Calculated properties

stannite Ag2GeS4Zn | r2SCAN | density ρ 4.666 g cm⁻³ | ⟨d_NN⟩ 2.330 Å | length of lattice vector a 5.321 Å | lattice parameter c 12.12 Å | mean bond length between the S site and its 4 nearest neighbours 2.421 Å; vs experiment: a = 5.75, c = 10.343 Å (tetragonal); Ag2GeS4Zn (tetragonal): density = 4.6799 g/cm³ (calculated from X-ray lattice parameters)
Cl4KTl (I41/a, tetragonal) | r²SCAN+rVV10 | E_form -1.4 eV atom⁻¹
rhombohedral Ca3SiO5 (R3m), -1.2% biaxial strain in the (10-10) plane | PET-OMAD-S+D3(BJ) (machine-learned potential) (remark: without LO-TO splitting) | highest optical phonon frequency at Γ 975 cm⁻¹
CaIn2La4N2Sr (I4/mmm, tetragonal), uniaxial strain ε = +3.6% along [110] | optB86b-vdW | volume per atom 27 A^3/atom
BaSnF6 (R-3) | PET-MAD-S 1.6 (machine-learned potential) | volume per atom 15 A^3/atom
Cl6Rb2Zr (R-3, rhombohedral) | r2SCAN | volume per atom 30 A^3/atom; vs experiment: Cl6Rb2Zr (Fm-3m): volume = 29.29 Å³/atom (diffraction)
D022 Al3V (I4/mmm, tetragonal), -0.5% biaxial strain parallel to (110) | LDA | density of states within about 0.2 eV of the Fermi energy 0.240 states/eV per atom | average band velocity magnitude at E_F 2.061 10⁵ m/s | strain energy E_s 0.776 meV/atom | mean in-plane stress σ_∥ (positive = tensile) -1.809 GPa
Li2O4Rb2Th (C2/m, monoclinic) | r²SCAN+D3(BJ) | E_form -2.5 eV atom⁻¹
CaFe2O4-type In2O4Sr | HSE06 | calculated direct band gap 3.551 eV; vs experiment: band gap = 3.6 eV (tunnel structure)
CaLa2Zn (P4mm) | PET-MAD-S 1.6 (machine-learned potential) | G_H 13.34 GPa | polycrystalline Young's modulus (Hill) 33.96 GPa | elastic tensor component C11 40.79 GPa | elastic tensor component C12 14.51 GPa | elastic tensor component C13 20.30 GPa | elastic tensor component C33 32.95 GPa
TiGeO4 (I-4m2), -2.4% biaxial strain in the (110) plane | r2SCAN (remark: without LO-TO splitting) | highest optical phonon frequency at Γ 780 cm⁻¹
GaV (P21/m, monoclinic) | r2SCAN (remark: doubtful: the cells may differ in a second way, such as a distortion that only some of them made, so their differences needn't come from the stated change) | largest normal-mode wavenumber at the simulation cell's Brillouin-zone center 316.2 cm⁻¹
Ni2ScZr (P4/mmm, tetragonal) | PBEsol | Debye characteristic temperature from elastic data 340.0 K
AsO6PSn (P312, trigonal) | HSE06 | lowest zone-center optical phonon frequency (negative if imaginary) -41.91 cm⁻¹
Mo4W5 (I4/mmm, tetragonal), -1% biaxial strain parallel to (100) | HISS | calculated bandgap 0.0 eV
MgCdZn2S4 (P-42m) | r²SCAN+D3(BJ) | orientationally averaged electronic relative permittivity ε_r,∞ 4.989 | directionally averaged long-wavelength refractive index 2.234 | Δn (n_e − n_o) 0.000
SSeSi (Ima2, orthorhombic), at 8 GPa | optB86b-vdW | volume per atom 20 A^3/atom
AlHfZn (I4mm, tetragonal), cell parameters taken from MgHfZn | PBEsol | basal-plane ρλ 11.16 10⁻¹⁶ Ω m² | ρλ along the c-axis 13.99 10⁻¹⁶ Ω m²
AlAu2BaCa (I-4m2, tetragonal) | HSE12s | density of states within about 0.2 eV of the Fermi energy 0.517 states/eV per atom
As6Ge3HgZn2 (C2, monoclinic) | LDA | density of states within about 0.4 eV of the Fermi energy 0.161 states/eV per atom
AlPdSi2Y (I-4m2, tetragonal) | r²SCAN+rVV10 | volume per atom 17 A^3/atom
NaTlSe2S (Cm) | PBEsol | E_form -0.4 eV atom⁻¹
CuHf4Pd (P4/mmm, tetragonal) | r2SCAN | E_form -0.3 eV atom⁻¹
ScZn2 (P-3m1, trigonal) | PET-OMAD-S (machine-learned potential) | elastic tensor component C44 30.52 GPa | Poisson's ratio (Hill) 0.316 | speed of sound (longitudinal, polycrystalline) 4.628 km/s | isotropic aggregate V_S 2.401 km/s | Debye characteristic temperature from elastic data 315.3 K
C2GeN4 (Pn-3m, cubic), cell parameters taken from SiC2N4 | vdW-DF3-opt2 (remark: without LO-TO splitting) | highest optical phonon frequency at Γ 2641 cm⁻¹
Ba2IrO4 (I4/mmm, tetragonal), uniaxial strain ε = -0.5% along [110] | TM | volume per atom 15 A^3/atom
Cd3MgS7Zn3 (R3m, rhombohedral) | PBEsol | Debye characteristic temperature from elastic data 275.3 K
MnPt (Pmma, orthorhombic) | r²SCAN-L (remark: not the ground state; doubtful) | average band velocity magnitude at E_F 7.578 10⁵ m/s
Br4GaHg (P-1, triclinic), cell parameters taken from HgGaCl4 | r²SCAN+D3(BJ) (remark: without LO-TO splitting) | highest optical phonon frequency at Γ 304 cm⁻¹
CaZrCo2 (P4/mmm) | vdW-DF-cx (remark: doubtful) | density of states within about 0.2 eV of the Fermi energy 0.663 states/eV per atom | average band velocity magnitude at E_F 2.879 10⁵ m/s
PdZnZr2 (P4/mmm, tetragonal) | PBEsol | basal-plane ρλ 12.11 10⁻¹⁶ Ω m² | ρλ along the c-axis 9.040 10⁻¹⁶ Ω m² | Poisson's ratio (Hill) 0.387 | speed of sound (longitudinal, polycrystalline) 4.670 km/s | isotropic aggregate V_S 2.007 km/s | Debye characteristic temperature from elastic data 257.9 K
Os2SnTi (Fm-3m, cubic) | WC | density of states within about 0.2 eV of the Fermi energy 0.058 states/eV per atom